DFT results

- Cu₅Ge in R32: SevenNet-0 (machine-learned potential) shear modulus (Hill average) 25.41 GPa, Young's modulus (Hill average) 71.43 GPa, elastic constant C11 157.1 GPa, elastic constant C12 114.5 GPa, elastic constant C13 102.1 GPa, elastic constant C33 183.8 GPa
- selenium (Se) in Cmcm: PET-OMat-S+D3(BJ) (machine-learned potential) volume 27.6 Å³/atom; vs measured: Se (P21/c): volume 28.47 Å³/atom (173 K, diffraction)
- Co₃NiTe₈ in R-3: PBEsol formation energy -0.24 eV/atom
- MgCd₃SeTe₃ in Amm2: PBEsol (remark: doubtful) static dielectric constant 11.9
- InAlBP₃ in Cm, +2.4% uniaxial strain along [010], other dimensions held: PBEsol mean distance to the nearest neighbour 2.158 Å, shortest distance from Al to its first shell of neighbours 2.360 Å, longest distance from Al to its first shell of neighbours 2.379 Å
- MgCuN in P4₂/mmc: MACE-MPA-0 (machine-learned potential) elastic constant C44 35.10 GPa, Poisson's ratio (Hill average) 0.296, longitudinal speed of sound in a polycrystal 6.332 km/s, transverse speed of sound in a polycrystal 3.410 km/s, elastic Debye temperature 486.0 K
- Ba₄O₃ in P-43m, +2.4% biaxial strain in the (111) plane: HSE06 calculated band gap 0.42 eV
- CsLuO2 in R-3m: PBEsol (remark: without LO-TO splitting) highest zone-center phonon frequency 473 cm-1
- TiSi₂C₃ in Imm2: r2SCAN formation energy -0.24 eV/atom
- zirconium ditelluride (ZrTe₂) in R-3m, +2.4% uniaxial strain along [11-20], other dimensions held: r2SCAN+D3(BJ) lowest optical phonon at the zone centre (negative if imaginary) 101.7 cm⁻¹
- Cd₄MgS₄Se in R3m, +1.6% biaxial strain in the (11-20) plane: TASK calculated band gap 2.22 eV
- La₂InGa in P4/mmm: PET-MAD-S 1.6 (machine-learned potential) (remark: without LO-TO splitting) highest zone-center phonon frequency 108 cm-1
- RaPbTeO₆ in P312: PBEsol mean electron effective mass 0.39 m_e
- Cs2RbKF4 in P2/m: r2SCAN mean electronic relative permittivity 2.161, long-wavelength refractive index (mean over directions) 1.470
- Ga₃P₂Sb in Cm: r2SCAN lattice constant a 17.50 Å, lattice constant b 4.014 Å, lattice constant c 8.045 Å, density 4.745 g/cm³, mean distance to the nearest neighbour 2.404 Å, β of the conventional cell 103.4 °
- CsRb₂I₃ in P-3m1: PET-OMAD-S (machine-learned potential) formation energy -1.62 eV/atom
- CaAuAg in Imm2: PBEsol elastic Debye temperature 173.8 K
- WPdPt in Cmcm: LDA volume 14.5 Å³/atom
- Cs₂LiAlCl₆ in Fm-3m, +2.25% biaxial strain in the (111) plane: vdW-DF-cx volume 25.4 Å³/atom
- InB₄PAs₄ in I-4: r2SCAN static dielectric constant 11.6
- La₂Ge₂S in R-3m: HSE06 calculated band gap 0.00 eV
- AgZnSbO₄ in I-4: PBEsol (remark: doubtful: the gap is so narrow that the bands may be inverted) hole mass (harmonic mean over directions) 3.144 m_e
- YZnNiSn₂ in I-4m2, on the lattice of YZnNiGe2: HSE06 (remark: without LO-TO splitting) highest zone-center phonon frequency 297 cm-1
- trichromium silicide (Cr₃Si) in Fm-3m: optB88-vdW (remark: doubtful) net magnetic moment 0.33 μB/atom